Simulation summary

According to HSE06 hybrid DFT, Zn2SiO4-II has a computed E_gap of 4.7 eV. As measured, Zn2SiO4 (willemite, R-3) has a band gap of 5.4 eV.
At the HSE06 hybrid DFT level, RbYMo2O8 [No. 60] shows a computed E_gap of 5.1 eV.
At the r2SCAN+D4 level, Hg7Ga2H2Te9 [Amm2] shows a computed E_gap of 0.3 eV.
At the r2SCAN+rVV10 level, Cs2AgPBr6 [No. 225] shows a computed E_gap of 0.6 eV.
At the HSE06 hybrid DFT level, K2NiSb2 [Cmcm] shows a computed E_gap of 1.1 eV.
According to r2SCAN+D4, AlTe6I3 [R-3c] has a computed E_gap of 1.1 eV.
At the r2SCAN meta-GGA level, CaPbO3 [No. 46] shows a computed E_gap of 1.0 eV.
According to G0W0 with spin-orbit coupling, chalcopyrite CdSnP2 [No. 122] has a computed E_gap of 1.1 eV. Experimentally, CdSnP2 (I-42d) has a band gap of 1.17 eV (chalcopyrite, 298 K, direct).
According to r2SCAN meta-GGA, ThMn2SiC [No. 63] has a computed E_gap of 0.0 eV.
At the r2SCAN meta-GGA level, LiUSiO5 [No. 9] shows a computed E_gap of 1.8 eV.
At the HSE06 hybrid DFT level, Cs3Ge3BrCl8 [No. 38] shows a computed E_gap of 1.8 eV.
At the DD-r2SCANH with spin-orbit coupling level, Cs2Nb3ReO12 [R3] shows a computed E_gap of 3.9 eV.
At the HSE06 hybrid DFT level, Cu2AuPSe4 [No. 31] shows a computed E_gap of 0.8 eV.
According to HSE06 hybrid DFT, Pb2SnBrF5 [Cm] has a computed E_gap of 3.7 eV.
According to HSE06 hybrid DFT, Hg3GeF6 [No. 65] has a computed E_gap of 2.0 eV.
At the r2SCAN meta-GGA level, Ba2Pt [No. 205] shows a computed E_gap of 0.0 eV.
At the HSE06 hybrid DFT level, CsHTe [P4/nmm] shows a computed E_gap of 2.4 eV.
According to HSE06 hybrid DFT, RbAc2CuTeSe3 [Cc] has a computed E_gap of 2.5 eV.
At the HSE06 hybrid DFT level, Sr4I5F3 [No. 189] shows a computed E_gap of 4.3 eV.
According to HSE06 hybrid DFT, ZnPtUO6 [No. 149] has a computed E_gap of 2.7 eV.
According to HSE06 hybrid DFT, CsClO3 [No. 160] has a computed E_gap of 7.0 eV.
At the HSE06 hybrid DFT level, Na2SrSnS4 [I-42m] shows a computed E_gap of 3.5 eV. As measured, Na2SrSnS4 (R3c) has a band gap of 3.12 eV (powder, optical absorption edge).
At the HSE06 hybrid DFT level, CsSn2Br5 [No. 140] shows a computed E_gap of 3.2 eV. Experimentally, it has an optical gap of 3.3 eV (powder, diffuse reflectance).
According to HSE06 hybrid DFT, Te3Cl2 [No. 20] has a computed E_gap of 0.8 eV. In experiments on Te3Cl2 (P21/c), the band gap is 1.35 eV (single crystal, electrical conductivity vs temperature).